{"compound": "NaCl-type SnSe", "method": "SevenNet-0 (machine-learned potential)", "atomic volume [Å3/atom]": 28, "measured": "volume = 27.27 Å³/atom (diffraction)"}
{"compound": "Si2CGe", "space_group": "R3m", "system": "+3% uniaxial strain along [0001]", "method": "DFT (PBE)", "cell parameter a [Å]": 3.388, "cell length c [Å]": 18.53, "calculated density [g/cc]": 3.809, "average nearest-neighbour interatomic distance [Å]": 2.054, "minimum distance from Ge to its nearest neighbors [Å]": 2.313, "longest Ge–X distance (X = first-shell neighbor) [Å]": 2.449}
{"compound": "PbCdS2", "space_group": "P4/mmm", "system": "at 3 GPa", "method": "DFT (PBE)", "volume strain εV [%]": -4.553}
{"compound": "LaYN2", "space_group": "P-6m2", "system": "at 5 GPa", "method": "PW91+U", "remark": "doubtful: the gap is so narrow that the bands may be crossed or inverted", "calculated smallest direct gap [eV]": 0.074}
{"compound": "AlGaNAs", "space_group": "R3m", "method": "DFT (PBE)", "ΔEf [eV atom⁻¹]": -0.3}
{"compound": "YLuTaNbO8", "space_group": "P2", "method": "DFT (r2SCAN)", "avg. NN distance at the Lu site (6 neighbors) [Å]": 2.293}
{"compound": "LaZrBr2", "space_group": "R3m", "system": "-1% biaxial strain in the (0001) plane", "method": "DFT (LDA)", "calculated E_gap [eV]": 0.0}
{"compound": "KNaSe", "space_group": "F-43m", "system": "on the lattice of RbNaSe", "method": "MACE-MPA-0 (machine-learned potential)", "remark": "without LO-TO splitting", "ω_max(Γ) [cm-1]": 120}
{"compound": "CuSbTeSe", "space_group": "R3m", "method": "DFT (r2SCAN)", "ΔEf [eV atom⁻¹]": -0.1}
{"compound": "GeS", "system": "isolated sheet, -0.8% uniaxial strain in its plane, at right angles to a shortest lattice vector", "method": "DFT (PBE)", "E_vac − E_CBM [eV]": 3.2}
{"compound": "NiCuIn", "space_group": "P3m1", "method": "DFT (PBE)", "density of states within about 0.2 eV of the Fermi energy [states/eV per atom]": 0.507}
{"compound": "AlBP2", "space_group": "R3m", "method": "optB88-vdW", "atomic volume [Å3/atom]": 17}